DFT results

With PBEsol, we obtain for Al3GaAs3P (Pmm2) a volume of 22.2 A^3/atom.
Calculations on Ba3Lu2O7 (I4/mmm) with SG4 yield a volume of 16.5 A^3/atom.
Calculations on H3BOF4 (P-1) (at 3 GPa) with PET-OMAD-S+D3(BJ) (machine-learned potential) yield a volume of 8.1 A^3/atom. In the lab, H3BOF4 (P-1) at ambient pressure shows a volume of 9.84 Å³/atom (diffraction).
Calculations on PbGe2F6 (C2/m) with LDA yield a volume of 15.6 A^3/atom.
With PBEsol, we obtain for CoFe2 (P-3m1) (+1.5% (0001) biaxial strain) a volume of 11.3 A^3/atom.
With r2SCAN, we obtain for MgBeZn4S6 (P3m1) a volume of 19.2 A^3/atom.
With PBEsol, we obtain for WO3 (P-421m) (-1.5% (001) biaxial strain) (remark: doubtful: the cell's symmetry or starting geometry may have kept it from a lower structure) a volume of 13.8 A^3/atom. Measurements on unstrained WO3 (P21/c) find a volume of 13.22 Å³/atom (diffraction).
Calculations on α-Bi2SeO5 (-1.6% (100) biaxial strain) with rVV10 yield a volume of 16.1 A^3/atom. Experimentally, unstrained Bi2SeO5 (Aem2) has a volume of 15.91 Å³/atom (293 K, diffraction).
With HSE06, we obtain for AuSrSb (P-6m2) a volume of 28.4 A^3/atom. Experimentally, AuSrSb (P63/mmc) has a volume of 27.40 Å³/atom (diffraction).
With MACE-MPA-0 (machine-learned potential), we obtain for CuK4CsO2Se (P4/mmm) ([001] axis strained uniaxially by +1.5%) a volume of 30.0 A^3/atom.
With LDA, we obtain for SnGe2S5Te (P1) a volume of 21.1 A^3/atom.
With r2SCAN, we obtain for MgGeP2 (I-42d) (+1% (100) biaxial strain) a volume of 22.3 A^3/atom.